CuOBr (Pna21) / DFT-LDA (remark: doubtful: it relaxed to a cell whose proportions differ from the given one's by over 8%) / E_f: -0.5 eV per atom
InAlWO6 (P-31c), +2.4% equibiaxial strain in (11-20), other strain components zero / MACE-MPA-0+D3(BJ) (machine-learned potential) / strain-induced change in total energy: 13.98 meV/atom / average in-plane stress (tensile positive): 7.834 GPa
C10H2CuF12O4 (P-1) / DD-r2SCANH / net magnetic moment μ: 0.0 μ_B/atom
Fe2ZnAl (I4/mmm), spins alternating (110) planes / BEEF-vdW / density of states within about 0.4 eV of the Fermi energy: 0.856 states/eV per atom / DOS spin polarization near E_F: 16.63 % / maximum spin magnetic moment on a single atom: 2.177 Bohr magnetons / total energy with respect to the ferromagnetically initialised solution: 121.9 meV per Fe atom
Hf3ZrN2Te2 (P3m1) / r²SCAN / stiffness matrix element C33: 278.8 GPa / stiffness matrix element C44: 87.23 GPa / Hill-averaged Poisson ratio: 0.272 / longitudinal sound velocity v_l (polycrystalline): 4.831 km/s / transverse acoustic velocity v_T in polycrystalline form: 2.704 km/s / Θ_D (elastic): 346.6 K
MgPb2Sn2Te5 (R3m) / SevenNet-0 (machine-learned potential) / cell volume per atom: 33 Å^3/atom
Mn4FeGe (Cmmm) / GGA-PBEsol (remark: doubtful) / lowest Γ-point phonon frequency excluding acoustic modes (imaginary reported as negative): 129.6 1/cm
CuCoCl3 (Cmc21) / r2SCAN+D3(BJ) / calculated band-gap energy: 0.4 eV
C3H6N8 (P-1), at a pressure of 3 GPa / r2SCAN+D3(BJ)-ATM / cell volume per atom: 8 Å^3/atom [experimental value: C3H6N8 (P-1) at ambient pressure: volume = 8.57 Å³/atom (150 K, diffraction)]
B2PSb (R3m) / PET-OMAD-S (machine-learned potential) / Voigt–Reuss–Hill shear modulus: 92.04 GPa / aggregate Young's modulus Y (VRH): 222.8 GPa / stiffness matrix element C11: 257.0 GPa / stiffness matrix element C12: 67.80 GPa / stiffness matrix element C13: 52.00 GPa / stiffness matrix element C33: 296.7 GPa
Ba2LaTaO6 (R-3), at 6 GPa / r²SCAN / directionally averaged hole effective mass (harmonic mean): 1.494 m_e
Bi5SbS4Te5 (P3m1) / PET-OMat-S+D3(BJ) (machine-learned potential) / B_0: 39 GPa
BiSbTe3, nanosheet, uniaxial Δa/a_0 = +4% at fixed transverse dimensions, with a the shortest lattice vector / HSEsol / VBM depth below vacuum: 5.6 eV
C20Cl14N4 (P-1), at a pressure of 3 GPa / r2SCAN+D3(BJ) / cell volume per atom: 15 Å^3/atom
β-aluminum titanate (Cmcm), +2.4% biaxial strain parallel to (001) / GGA-PBEsol / effective mass of electrons: 2.87 m_e
NaCaP (F-43m) / PET-MAD-S 1.6 (machine-learned potential) (remark: without LO-TO splitting) / maximum zone-center phonon frequency (no LO-TO splitting): 239 1/cm
Cr4Zn2CS (P-3m1) / HSE (remark: not the ground state; doubtful: the cell isn't fully relaxed) / net magnetic moment μ: 1.6 μ_B/atom
MnCoPd2Cu8 (I4mm) / MACE-MPA-0 (machine-learned potential) (remark: without LO-TO splitting) / maximum zone-center phonon frequency (no LO-TO splitting): 230 1/cm
Ru2Co3Ga (Cmmm) / GGA-PBEsol / cell volume per atom: 12 Å^3/atom
SrCuSF (P4/nmm), uniaxial strain ∥ [001]: -3.6% / GGA-PBEsol (remark: doubtful) / directionally averaged hole effective mass (harmonic mean): 0.874 m_e
C10H10Br4 (P21/c), at a pressure of 6 GPa / PBEsol+D3(BJ) / calculated band-gap energy: 2.4 eV
Cd7S5Se2 (C2/m) / r²SCAN / calculated band-gap energy: 0.2 eV
Mg6SnSSe6 (R3m) / SevenNet-0 (machine-learned potential) / B_0: 62 GPa
Cs2Li2ZrSe4 (C222) / r²SCAN / effective mass of electrons: 1.06 m_e